DFT results

orthorhombic KNaTa₂O₆ in Amm2
functional: vdW-DF-C09
computed smallest direct gap: 2.253 eV

monoclinic Ga₃AlN₃Sb in Pm
functional: r2SCAN meta-GGA
density: 5.269 g/cm³
mean distance to the nearest neighbour: 1.999 Å
lattice constant a: 5.188 Å
lattice constant b: 3.255 Å
lattice constant c: 7.464 Å
β of the conventional cell: 91.11 °

triclinic Li₂InAlSSe₃ in P1
functional: HSE06 hybrid DFT
computed smallest direct gap: 3.400 eV
median energy of the optical transitions: 7.117 eV

cubic NbCu₃ in Pm3̄m
functional: DFT (PBEsol)
lowest optical phonon at the zone centre (negative if imaginary): 91.19 cm⁻¹

monoclinic ordered Ga₀.₄Al₀.₆P in Cm
functional: r2SCAN meta-GGA
shortest distance from Al to its first shell of neighbours: 2.364 Å
longest distance from Al to its first shell of neighbours: 2.369 Å

orthorhombic Ga₅N₂P₂As in Imm2, ε_[010] = +1%, uniaxial
functional: r2SCAN meta-GGA
hole mass (harmonic mean over directions): 0.204 m_e
energy relative to the unstrained cell: 0.852 meV/atom
uniaxial stress, positive in tension: 1.680 GPa

orthoenstatite-type MgGeO₃, -2.25% (001) biaxial strain
functional: PET-OMAD-S (machine-learned potential)
remark: without LO-TO splitting
top optical phonon: 903 cm⁻¹
experimental value: unstrained MgGeO3 (Pbca): highest zone-centre phonon 903 cm⁻¹ (powder, micro-Raman spectroscopy)

trigonal Hf₃ZrSe₇Te in P3m1
functional: TM
remark: doubtful: it includes the strain energy of another functional's geometry
energy of formation: -1.3 eV per atom